C44, by material and method

rock-salt AgBr (Fm-3m)
- calculated, DFT-PBE: 7.5 GPa
- calculated, DFT-r2SCAN: 7.45 GPa
- calculated, DFT-HSE06: 8.4 GPa
- expt.: 7.24 GPa (NaCl type, single crystal, 300 K, adiabatic)
- expt.: 7.2 GPa (single crystal, 293 K, ultrasonic)

tetragonal Mo5Si3 (I4/mcm)
- calculated, DFT-r2SCAN: 114 GPa
- expt.: 110 GPa (single crystal)

Ca3Al2Si3O12 (Ia-3d)
- calculated, PBE0: 103 GPa
- calculated, DFT-HSE06: 103 GPa
- calculated, DFT-PBEsol: 96.9 GPa
- expt.: 102.9 GPa (grossular garnet, single crystal, 300 K)
- expt.: 105 GPa (295 K, Brillouin scattering)
- expt.: 104.6 GPa (grossular, garnet, single crystal, 298 K, 99 mol% grossular)

(NH4)2SnCl6 (Fm-3m)
- calculated, r2SCAN+rVV10: 8.6 GPa
- expt.: 10.6 GPa (cubic, single crystal, 292 K)

langbeinite-type Tl2Cd2(SO4)3
- calculated, vdW-DF-cx: 19.6 GPa
- calculated, rVV10: 19.1 GPa
- calculated, r2SCAN+D4: 21 GPa
- expt.: 19.5 GPa (I (cubic), single crystal, Brillouin scattering)

wurtzite GaN (P63mc)
- calculated, DFT-PBEsol: 91.49 GPa
- calculated, DFT (LDA): 94.63 GPa
- calculated, DFT-r2SCAN: 97.94 GPa
- expt.: 105 GPa (wurtzite)

rock-salt MnO
- calculated, r2SCAN+U: 77.8 GPa
- expt.: 79 GPa (rocksalt, 298 K)
- expt.: 78.3 GPa (rocksalt, 296 K)
- expt.: 78 GPa (manganosite, single crystal, 298 K)
- expt.: 78.1 GPa (single crystal, 300 K)

gamma-CuI (F-43m)
- calculated, DFT (LDA): 26.62 GPa
- calculated, DFT-PBEsol: 24 GPa
- calculated, DFT-HSE06: 20.6 GPa
- expt.: 18.2 GPa (sphalerite)